{"formula": "Rb2KCuF6", "sg": "Fm-3m", "xc": "r2SCAN", "volume [Å^3/atom]": 16.8}
{"formula": "BeF₂", "sg": "I4̄3m", "observed": "volume 17.24 Å³/atom (diffraction)", "xc": "r2SCAN", "volume [Å^3/atom]": 16.0}
{"formula": "Br₄S", "sg": "Fdd2", "xc": "r²SCAN+rVV10", "volume [Å^3/atom]": 28.3}
{"formula": "KRb₃S₂", "sg": "P4₂/mcm", "xc": "r²SCAN+rVV10", "volume [Å^3/atom]": 36.9}
{"formula": "BeGa₂S₄", "sg": "I4̄2m", "xc": "HSEsol", "volume [Å^3/atom]": 18.8}
{"formula": "GaIr₂Ti", "sg": "Fm3̄m", "xc": "PBE", "volume [Å^3/atom]": 14.7}
{"formula": "CaPtSr₄Tl₂", "sg": "Fmmm", "xc": "r2SCAN", "volume [Å^3/atom]": 35.1}
{"formula": "F₆NaPa", "sg": "Fm3̄m", "xc": "r2SCAN", "volume [Å^3/atom]": 20.9}
{"formula": "BaInPb", "sg": "P6₃/mmc", "xc": "r2SCAN", "volume [Å^3/atom]": 35.9}
{"formula": "hexagonal SeZn", "observed": "volume 22.39 Å³/atom (diffraction)", "xc": "r2SCAN", "volume [Å^3/atom]": 22.8}
{"formula": "AlBr₇Pb₂", "sg": "P31m", "xc": "r²SCAN+rVV10", "volume [Å^3/atom]": 35.0}
{"formula": "UNi2Sn", "sg": "Fm-3m", "observed": "volume 17.05 Å³/atom (diffraction)", "xc": "r2SCAN", "volume [Å^3/atom]": 17.1}
{"formula": "Br₈NbSi", "sg": "C2/m", "xc": "r²SCAN+rVV10", "volume [Å^3/atom]": 34.1}
{"formula": "Co₂PSi", "sg": "Pmn2₁", "xc": "r2SCAN", "volume [Å^3/atom]": 11.3}
{"formula": "CoCuO₄Ti", "sg": "Imma", "xc": "r2SCAN", "volume [Å^3/atom]": 10.7}
{"formula": "Be₃F₁₂Sc₂", "sg": "Pbcn", "xc": "PBE0", "volume [Å^3/atom]": 14.6}
{"formula": "Ir₃LiMg₂", "sg": "P6̄2m", "xc": "r2SCAN", "volume [Å^3/atom]": 14.3}
{"formula": "AgZn2AlTe4", "sg": "I-4", "xc": "HSEsol", "volume [Å^3/atom]": 28.9}
{"formula": "I₄MnRb₂", "sg": "P2₁/m", "xc": "r²SCAN+U", "volume [Å^3/atom]": 46.3}
{"formula": "Lu₂MgO₆Ti", "sg": "P2₁/c", "xc": "r2SCAN", "volume [Å^3/atom]": 10.9}
{"formula": "CaCdO₂", "sg": "I4₁/amd", "xc": "r2SCAN", "volume [Å^3/atom]": 13.3}
{"formula": "FeO₆Tl₃", "sg": "Ia3̄", "xc": "r2SCAN", "volume [Å^3/atom]": 13.7}
{"formula": "KO₂Tl", "sg": "I4̄2d", "xc": "r2SCAN", "volume [Å^3/atom]": 18.7}
{"formula": "BiCaK", "sg": "P6̄2m", "xc": "r²SCAN+rVV10", "volume [Å^3/atom]": 36.8}